| compound | symmetry | system | experiment | method | result |
|---|---|---|---|---|---|
| δ′-Ti₂N | - | -0.8% biaxial strain in the (001) plane | unstrained Ti2N (P42/mnm): density = 4.91 g/cm³ (X-ray density); unstrained Ti2N (δ', I41/amd): a = 4.144, c = 8.787 Å | DFT (PBEsol) | a 4.073 Å; c 8.814 Å; density 4.984 g/cm^3; average distance from each atom to its closest neighbor 2.036 Å; min. N–1NN distance 2.036 Å; longest center-to-vertex distance in the N coordination polyhedron 2.044 Å |
| ordered Ga₀.₂Al₀.₈Sb | Imm2 | -0.75% biaxial strain in the (010) plane | - | DFT (PBEsol) | a 4.327 Å; b 21.88 Å; c 6.104 Å; density 4.519 g/cm^3; average distance from each atom to its closest neighbor 2.652 Å; min. Al–1NN distance 2.656 Å |
| CuPt-ordered InAs₀.₅Sb₀.₅ | - | -0.8% biaxial strain in the (11-20) plane | - | DFT (PBEsol) | a 4.440 Å; c 21.71 Å; density 5.689 g/cm^3; average distance from each atom to its closest neighbor 2.674 Å; min. As–1NN distance 2.625 Å; longest center-to-vertex distance in the As coordination polyhedron 2.693 Å |
| TaNi3Cu3Ga | Pmmm | -0.8% uniaxial strain along [100] | - | DFT (PBEsol) | a 3.648 Å; b 3.849 Å; c 6.836 Å; density 10.68 g/cm^3; average distance from each atom to its closest neighbor 2.486 Å; min. Ga–1NN distance 2.478 Å |
| Ba₂BiTaS₆ | R3̄ | - | - | DFT (PBE) | a 7.373 Å; c 17.03 Å; density 5.326 g/cm^3; average distance from each atom to its closest neighbor 2.626 Å |
| CoInMnO4 | C2/c | - | - | PBE+U | a 8.564 Å; b 8.650 Å; c 6.201 Å; conventional unit-cell parameter β 132.5 deg |
| PtNiGeSi | Pm | - | - | DFT (PBE) | a 5.435 Å; b 3.575 Å; c 6.009 Å; density 10.08 g/cm^3; average distance from each atom to its closest neighbor 2.376 Å; conventional unit-cell parameter β 90.24 deg |
| CsPbBrCl₂ perovskite | P4/mmm | +0.75% uniaxial strain along [001] | - | DFT (PBEsol) | a 5.613 Å; c 5.946 Å; density 4.351 g/cm^3; average distance from each atom to its closest neighbor 3.072 Å; min. Cs–1NN distance 3.969 Å; longest center-to-vertex distance in the Cs coordination polyhedron 4.089 Å |
| GdRu₄B₄ | P4₂/n | - | - | PBE+U | a 7.471 Å; c 4.032 Å |
| ordered Hg₀.₈Zn₀.₂Se₀.₂Te₀.₈ | R3m | - | - | DFT (PBEsol) | a 4.498 Å; c 55.12 Å; density 7.518 g/cm^3; average distance from each atom to its closest neighbor 2.716 Å |
| orthorhombic ZnGeN2 | Pna21 | - | a = 5.467, b = 6.446, c = 5.191 Å (powder XRD, on the paper's own axes) | DFT (PBEsol) | a 5.459 Å; b 6.420 Å; c 5.197 Å; density 6.054 g/cm^3; average distance from each atom to its closest neighbor 1.906 Å; min. Zn–1NN distance 2.015 Å |
| YGaSc₂Al₂N₆ | C2 | at 2 GPa | - | DFT (PBE) | a 5.379 Å; b 9.490 Å; c 5.371 Å; density 4.951 g/cm^3; average distance from each atom to its closest neighbor 2.098 Å; min. Y–1NN distance 2.286 Å |
| perovskite BaSnO₃ | - | -2% biaxial strain in the (111) plane | unstrained BaSnO3 (cubic perovskite, Pm-3m): a = 4.108 Å; unstrained BaSnO3 (cubic, Pm-3m): density = 7.24 g/cm³ (298 K) | DFT (PBEsol) | a 4.087 Å; density 7.401 g/cm^3; average distance from each atom to its closest neighbor 2.206 Å; min. Sn–1NN distance 2.043 Å; longest center-to-vertex distance in the Sn coordination polyhedron 2.043 Å; out-of-plane strain ε_⊥ for the (111) orientation 1.321 % |
| Mn₄Al₁₁ | P1̄ | - | a = 5.088, b = 8.844, c = 5.056 Å (single crystal, 295 K, single-crystal XRD, on the paper's own axes) | DFT (PBE) | a 5.025 Å; b 5.045 Å; c 8.769 Å; density 4.073 g/cm^3; average distance from each atom to its closest neighbor 2.454 Å; min. Al–1NN distance 2.376 Å |
| ordered InGa₀.₅Al₀.₅O₃ | P6̄m2 | - | - | DFT (PBE) | a 3.329 Å; c 12.12 Å; density 6.028 g/cm^3; average distance from each atom to its closest neighbor 1.985 Å; min. Ga–1NN distance 1.922 Å; longest center-to-vertex distance in the Ga coordination polyhedron 2.002 Å |
| Cu2ZnSnO4 | P4mm | at 2 GPa | - | r2SCAN+D3(BJ) | a 3.808 Å; c 7.112 Å; density 6.041 g/cm^3; average distance from each atom to its closest neighbor 1.976 Å; min. Zn–1NN distance 1.983 Å; longest center-to-vertex distance in the Zn coordination polyhedron 1.983 Å |
| ordered Sn₀.₂₅Ge₀.₂₅Si₀.₅O₂ | Immm | -2% uniaxial strain along [100] | - | r2SCAN meta-GGA | a 5.622 Å; b 6.187 Å; c 6.325 Å; density 5.669 g/cm^3; average distance from each atom to its closest neighbor 1.818 Å; min. Ge–1NN distance 1.851 Å |
| Ti₃MoSi₃Ge | Pm | +1% biaxial strain in the (001) plane | - | DFT (PBEsol) | a 4.491 Å; b 3.527 Å; c 7.463 Å; density 5.571 g/cm^3; average distance from each atom to its closest neighbor 2.549 Å; min. Ti–1NN distance 2.507 Å |
| CeAsS | P4/nmm | - | - | DFT (PBE) | a 3.945 Å; c 8.457 Å; density 6.236 g/cm^3; average distance from each atom to its closest neighbor 2.841 Å |
| Co2Si | Pnma | no spin | Co2Si (Pnma): a = 4.906, b = 3.729, c = 7.09 Å (powder, Guinier X-ray diffraction, on the paper's own axes); Co2Si (α (orthorhombic), Pnma): density = 7.42 g/cm³ | DFT (PBE) | a 4.870 Å; b 3.702 Å; c 7.052 Å; density 7.625 g/cm^3; average distance from each atom to its closest neighbor 2.303 Å |
| rock-salt NaBr | - | at 2 GPa | NaBr (B1, Fm-3m) at ambient pressure: density = 3.202 g/cm³; NaBr (rock-salt (B1), Fm-3m) at ambient pressure: a = 5.96 Å (298 K) | DFT (PBE) | a 5.874 Å; density 3.373 g/cm^3; average distance from each atom to its closest neighbor 2.937 Å; min. Br–1NN distance 2.937 Å; longest center-to-vertex distance in the Br coordination polyhedron 2.937 Å; ΔV/V -8.123 % |
| YSc₂InN₄ | Pmmm | +1% biaxial strain in the (100) plane | - | DFT (PBEsol) | a 3.260 Å; b 4.718 Å; c 6.532 Å; density 5.779 g/cm^3; average distance from each atom to its closest neighbor 2.298 Å; min. N–1NN distance 2.282 Å |
| Sn7Si5 | P3m1 | at 1 GPa | - | DFT (PBEsol) | a 4.220 Å; c 21.37 Å; density 4.894 g/cm^3; average distance from each atom to its closest neighbor 2.574 Å; min. Sn–1NN distance 2.585 Å; longest center-to-vertex distance in the Sn coordination polyhedron 2.767 Å |
| FeIr₂NiC₂ | P6̄2m | - | - | DFT (PBE) | a 8.561 Å; c 2.999 Å |